Ti₄CdSnC₂ (P-6m2, no. 187)
functional: SevenNet-l3i5 (machine-learned potential)
remark: without LO-TO splitting
highest Γ-point phonon frequency: 537 1/cm

SnSiO4 (Pnc2)
functional: SevenNet-0 (machine-learned potential)
remark: doubtful: it relaxed to a cell whose proportions differ from the given one's by over 8%; without LO-TO splitting
highest Γ-point phonon frequency: 895 1/cm

GaAs, constrained to the GaP lattice
functional: GGA-PBE
remark: without LO-TO splitting
highest Γ-point phonon frequency: 294 1/cm
observed: unstrained GaAs (F-43m): highest zone-centre phonon = 268.2 cm⁻¹ (far-infrared ellipsometry)

GaAl₂As₃ (P3m1, no. 156)
functional: GFN1-xTB (tight binding)
remark: without LO-TO splitting
highest Γ-point phonon frequency: 349 1/cm

hcp Au, +1% (11-20) biaxial strain, out-of-plane dimension fixed
functional: EAM (force field)
remark: without LO-TO splitting
highest Γ-point phonon frequency: 120 1/cm

In3Ga4As7 (R3m)
functional: PET-OMAD-S (machine-learned potential)
remark: without LO-TO splitting
highest Γ-point phonon frequency: 257 1/cm

fluorite-type CoSi₂
functional: r²SCAN
remark: without LO-TO splitting
highest Γ-point phonon frequency: 351 1/cm

Pb₂ZrSnO₆ (P4mm, no. 99)
functional: MACE-MPA-0 (machine-learned potential)
remark: without LO-TO splitting
highest Γ-point phonon frequency: 683 1/cm

RuAl2 (I4/mmm), at 5 GPa
functional: GGA-PBEsol
remark: without LO-TO splitting
highest Γ-point phonon frequency: 464 1/cm

Ge₂Si (C2/m, no. 12)
functional: GGA-PBE
remark: without LO-TO splitting
highest Γ-point phonon frequency: 450 1/cm

chalcopyrite ZnSiAs₂ (I-42d, no. 122), biaxially strained by -3% in the (100) plane
functional: GGA-PBEsol
remark: without LO-TO splitting
highest Γ-point phonon frequency: 409 1/cm

Pd₃Fe (Pmmn, no. 59)
functional: MACE-MPA-0 (machine-learned potential)
remark: without LO-TO splitting
highest Γ-point phonon frequency: 210 1/cm

Cd₂Hg₂ZnSe₅ (Imm2, no. 44)
functional: PET-OMat-S (machine-learned potential)
remark: without LO-TO splitting
highest Γ-point phonon frequency: 193 1/cm

wurtzite ZnSe (P6₃mc, no. 186), biaxially strained by +2.4% in the (10-10) plane
functional: DFT-LDA
remark: without LO-TO splitting
highest Γ-point phonon frequency: 213 1/cm
observed: unstrained ZnSe (zinc blende, F-43m): highest zone-centre phonon = 205 cm⁻¹ (powder, 300 K, Raman scattering)

wurtzite MgSe (P6₃mc, no. 186), shear strain of +3.6% between the [0001] and [11-20] directions
functional: GGA-PBEsol
remark: without LO-TO splitting
highest Γ-point phonon frequency: 289 1/cm

Si
functional: r²SCAN
remark: without LO-TO splitting
highest Γ-point phonon frequency: 519 1/cm
observed: highest zone-centre phonon = 520 cm⁻¹ (Raman scattering)

Sr2ZrPbO6 (P4/mmm), on the lattice of Ba2ZrPbO6
functional: DFT-LDA
remark: without LO-TO splitting
highest Γ-point phonon frequency: 752 1/cm

2H-SnS₂ (P-3m1, no. 164), uniaxial strain ∥ [1-100]: +1%
functional: PBE+D3(BJ)
remark: without LO-TO splitting
highest Γ-point phonon frequency: 332 1/cm
observed: unstrained SnS2 (P-3m1): highest zone-centre phonon = 339 cm⁻¹ (single crystal, room-temperature far-infrared reflectivity)

PtS2 (P-3m1), +2% uniaxial strain along [1-100]
functional: optB88-vdW
remark: without LO-TO splitting
highest Γ-point phonon frequency: 334 1/cm
observed: PtS2 (P-3m1): highest zone-centre phonon = 343 cm⁻¹ (film, Raman)

gray As (R-3m, no. 166), uniaxial strain ∥ [1-100]: -2.4%
functional: SevenNet-l3i5+D3(BJ) (machine-learned potential)
remark: without LO-TO splitting
highest Γ-point phonon frequency: 241 1/cm
observed: unstrained As (A7, R-3m): highest zone-centre phonon = 257 cm⁻¹ (A1g mode, approximate, Raman spectroscopy)

GaAl3O6 (R-3)
functional: GGA-PBEsol
remark: without LO-TO splitting
highest Γ-point phonon frequency: 705 1/cm

Pt8Ge3Si5 (Pm)
functional: SevenNet-l3i5 (machine-learned potential)
remark: without LO-TO splitting
highest Γ-point phonon frequency: 364 1/cm

GaN, biaxially strained by -1.5% in the (11-20) plane
functional: GGA-PBE
remark: without LO-TO splitting
highest Γ-point phonon frequency: 680 1/cm
observed: unstrained GaN (P63mc): highest zone-centre phonon = 692 cm⁻¹ (300 K, inelastic x-ray scattering)

Rb₂Li₂AsBr (R3m, no. 160)
functional: PET-MAD-S 1.6 (machine-learned potential)
remark: without LO-TO splitting
highest Γ-point phonon frequency: 364 1/cm